Simulation summary

| compound | symmetry | system | measured | theory | computed bandgap [eV] |
|---|---|---|---|---|---|
| In3Al3P3Sb2As | Aem2 | - | - | DFT (PBE) | 0.00 |
| tetragonal ordered Sr0.5Ca0.5CuO2 | I4/mmm, No. 139 | - | - | DFT (PBE) | 0.00 |
| cubic perovskite KNbO3 | - | - | - | LAK | 2.02 |
| K2Ag2SeTe | P4mm | - | - | DFT (PBEsol) | 0.51 |
| hexagonal InBNAs | P-6m2, No. 187 | - | - | PBEsol+D3(BJ) | 0.64 |
| CdSn5O6 | - | nanosheet, on the lattice of MgSn5O6 | - | PBE0@PBE | 3.07 |
| cubic SnOS | P2_13, No. 198 | +3% uniaxial strain along [110], other dimensions held | - | B3LYP | 0.82 |
| tetragonal Pb3SnRu2O9 | P4/mmm, No. 123 | +0.5% biaxial strain in the (110) plane | - | DFT (PBE) | 0.00 |
| TaMoS3Se | P3m1 | -2% uniaxial strain along [1-100] | - | RPBE | 0.00 |
| TiRuAl2 | Fm-3m | at 4.5 GPa | - | r2SCAN meta-GGA | 0.00 |
| trigonal ScGe2SbTe5 | P3m1, No. 156 | +1% biaxial strain in the (0001) plane | - | DFT-LDA | 0.37 |
| tetragonal ordered Zr0.5Ti0.5O2 | I4_1/amd, No. 141 | +0.5% biaxial strain in the (100) plane | unstrained Zr0.5Ti0.5O2 (alloy, Pbcn): band gap 3.65 eV (diffuse reflectance at room temperature) | DFT-LDA | 3.22 |
| cubic LiBiHfTiO6 | F-43m, No. 216 | - | - | HSE03 | 2.34 |
| HfSeTe | - | nanosheet, +1.2% biaxial strain in its plane | - | HSE06 hybrid DFT | 0.37 |
| rock-salt CeS | - | on the lattice of LaS | unstrained CeS (cubic, Fm-3m): band gap 0 eV (metallic, no gap) | revPBE | 0.00 |
| orthorhombic Pt2GaSb | Pmn2_1, No. 31 | - | - | WC | 0.00 |
| monoclinic Bi2O3 | - | - | band gap 2.85 eV (α, monoclinic) | HSE06 hybrid DFT | 3.30 |
| monoclinic NbVO5 | Cm, No. 8 | +3% biaxial strain in the (001) plane, other dimensions held | - | DFT (PBEsol) | 1.71 |
| monoclinic TiTaAl2 | C2/m, No. 12 | -1.5% uniaxial strain along [010] | - | DFT-LDA | 0.00 |
| Cd3HgZn2Te6 | Cm | - | - | DFT (PBE) | 0.30 |
| La2YAl3O9 | Cmmm | +3% biaxial strain in the (001) plane, other dimensions held | - | RPBE | 2.96 |
| AlInN2 | P3m1 | on the lattice of AlGaN2 | Al0.5In0.5N (alloy, wurtzite, P63mc): optical gap 2.56 eV (film, sputtered on sapphire, degenerate n-type 10^20-10^21 cm-3, Burstein-Moss shifted) | DFT (PBEsol) | 1.49 |
| tetragonal PbCdF4 | P4/mmm, No. 123 | - | - | HSE06@PBE | 4.38 |
| rhombohedral BaTiO3 | - | -1.5% uniaxial strain along [0001] | BaTiO3 (P4mm): band gap 3.3 eV (n-type) | PBEsol0 | 4.66 |
| tetragonal GeO | P4/nmm, No. 129 | - | - | optB88-vdW | 1.23 |
| monoclinic ordered Al1.5Ga0.5O3 | Cm, No. 8 | -1.5% biaxial strain in the (010) plane | Al1.5Ga0.5O3 (alloy, R-3c): band gap 7.88 eV (film, XPS energy-loss onset) | HSE06@PBE | 5.93 |
| hexagonal WS2 | P6_3/mmc, No. 194 | - | band gap 1.35 eV (2H, bulk) | GLLB-SC | 1.36 |
| SrPbTi2O6 | P4/mmm | +2.25% biaxial strain in the (001) plane | Pb0.5Sr0.5TiO3 (alloy): optical gap 3.55 eV (film) | mBJ | 2.74 |
| orthorhombic ordered Hf0.75Ti0.25O2 | Cmmm, No. 65 | - | - | HSE06 hybrid DFT | 3.09 |
| tetragonal CrAu4 | I4/m, No. 87 | spins alternating (101) planes | - | DFT (PBEsol) | 0.00 |
| InGa2AlO6 | R3 | - | - | r2SCAN meta-GGA | 3.39 |
| rhombohedral ordered LiTa0.5Nb0.5O3 | R-3, No. 148 | - | - | HSE06@PBE | 4.72 |